Computed values

Compound; Space group; System; measured; Functional; Remark; Result
tetragonal TaNi₅Al₄; P4/mmm; -; -; MS0; -; ΔHf -0.60 eV per atom
trigonal ordered SnS₁.₂₅Se₀.₇₅; P3m1; -; -; r2SCAN+D3(BJ); doubtful; reciprocal of the direction-averaged inverse hole effective mass 0.653 m0
hexagonal Ti₃GaN₂; P6₃/mmc; -; -; r2SCAN; -; atomic volume 11.8 Å^3/atom
SrCuZn2Sn; Imm2; -; -; PET-MAD-S 1.6 (machine-learned potential); -; atomic volume 21.0 Å^3/atom
monoclinic HfZrS₂Se₂; Cm; -; -; HSE06+D3; -; calculated electronic band gap 1.33 eV
hcp Hf; -; +1% equibiaxial strain in (10-10), other strain components zero; unstrained Hf (P63/mmc): band gap = 0 eV (a metal, no gap); HSE06; -; calculated electronic band gap 0.00 eV
rhombohedral CaCdZn₅Se₇; R3m; -; -; PET-OMat-S (machine-learned potential); without LO-TO splitting; ω_max(Γ) 271 1/cm
orthorhombic Ta₂SiC; Immm; -; -; PET-MAD-S 1.6 (machine-learned potential); -; ΔHf -0.07 eV per atom
monoclinic Cd₃ZnSe₃Te; Cm; -; -; r2SCAN0; -; atomic volume 28.4 Å^3/atom
Ag2ZnPbS4; I-4; -1% biaxial strain in the (001) plane; -; HSE06; -; "calculated minimum vertical band gap 0.810 eV; E(ε) − E(0) 0.770 meV per atom; average in-plane stress (tensile positive) -0.516 GPa"
tetragonal MgCuAl; I4mm; -; -; HSE06; -; calculated electronic band gap 0.00 eV
rhombohedral Sn₃N₄; R-3m; -; -; LDA; -; lowest zone-center optical phonon frequency (negative if imaginary) -69.63 1/cm
Y3Pt2Zn; P4/mmm; -; -; HSE06; -; atomic volume 21.6 Å^3/atom
tetragonal ScNb₂Si; P4/mmm; lattice parameters set to ScNb₂Al values; -; PBEsol; -; ρλ figure of merit for c-axis transport 14.44 10⁻¹⁶ Ω m²
monoclinic BaCaLaNbO₆; Cm; -; -; r2SCAN+D3(BJ)-ATM; doubtful: the cell and its end members may not have kept one structure; enthalpy of mixing ΔH_mix from the C2/m end members Ba₂LaNbO₆ and Ca₂LaNbO₆ 15.25 meV per atom
trigonal Ti₆O; P-31m; -; -; GFN1-xTB (tight binding); -; lowest zone-center optical phonon frequency (negative if imaginary) 158.4 1/cm